We ran r2SCAN on YCoIn5 (P4/mmm) and found that its volume is 22.0 A^3/atom.
We ran r2SCAN on cubic Sc4N (#221) (NM calculation) and found that its volume is 19.1 A^3/atom.
When hexagonal Sr2PdGa3 (#187) is calculated with r2SCAN, the volume is 25.2 A^3/atom.
When Sr3Ir (Cmcm) is calculated with r2SCAN+rVV10, the volume is 35.8 A^3/atom.
We ran HSE06 on BaTa2V2O11 (R-3m) and found that its volume is 15.7 A^3/atom.
We ran r2SCAN+rVV10 on Pt2Sn3 (P63/mmc) and found that its volume is 21.3 A^3/atom. In the lab, it shows a volume of 21.08 Å³/atom (diffraction).
We ran r2SCAN on Ti3ZnC2 MAX phase and found that its volume is 12.6 A^3/atom.
We ran r2SCAN on NaCaPt2Ge (C2) and found that its volume is 20.5 A^3/atom.
When rhombohedral Fe3Pb2 (#166) is calculated with r2SCAN, the volume is 17.9 A^3/atom.
When orthorhombic InAsSe3 (#36) is calculated with HSE06+D3, the volume is 23.3 A^3/atom.
We ran r2SCAN on rhombohedral CdAlSbTe (#160) and found that its volume is 32.1 A^3/atom.
When tetragonal NdZnGa3 (#107) is calculated with r2SCAN, the volume is 19.2 A^3/atom.
We ran r2SCAN+rVV10 on C4P2F12 (P-1) and found that its volume is 12.9 A^3/atom.
When Ba2Ru7O18 (P-1) is calculated with r2SCAN+U, the volume is 12.2 A^3/atom.
We ran r2SCAN on tetragonal FeAl3 (#136) and found that its volume is 15.2 A^3/atom.
When hexagonal RbYTe2 (#194) is calculated with r2SCAN, the volume is 37.6 A^3/atom.